{"formula": "Cs₂ZnF₄", "sg": "I4/mmm", "xc": "r2SCAN+rVV10", "net magnetization [μB/atom]": 0.00}
{"formula": "TiNi3-type ThPd3", "sg": "P63/mmc", "xc": "r2SCAN", "ΔHf [eV/atom]": -0.95, "measured": "formation enthalpy -344 kJ/mol, or -0.892 eV per atom (give or take 0.033, by high-temperature direct synthesis calorimetry)"}
{"formula": "BaMgCdAs₂", "sg": "P3m1", "case": "temperature: 300, bands: hse06, carriers: electrons, doping: 19", "xc": "phonons at Γ and the response to a field (r2SCAN)", "static dielectric constant εs (AMSET input)": 16.8, "effective polar phonon energy [meV]": 23}
{"formula": "ThO₂", "sg": "Fm3̄m", "xc": "r2SCAN+rVV10", "crystal density [g/cm^3]": 10.05, "energy relative to competing phases [meV per atom]": -372, "cohesion energy [eV/atom]": 8.27, "measured": "density 9.9 g/cm³, cohesive energy 8.022 eV per atom (heats of formation)"}